DFT results

tetragonal LiSrMgGaS₄ (I4̄, tetragonal) was studied in an estimate of Ce³⁺'s light (r²SCAN+U ΔSCF and a learned potential's force constants), where its predicted Stokes shift ΔS of the Ce³⁺ activator equals 0.13 eV and its estimated bandwidth of each component of the Ce³⁺ emission doublet at 300 K equals 139 meV.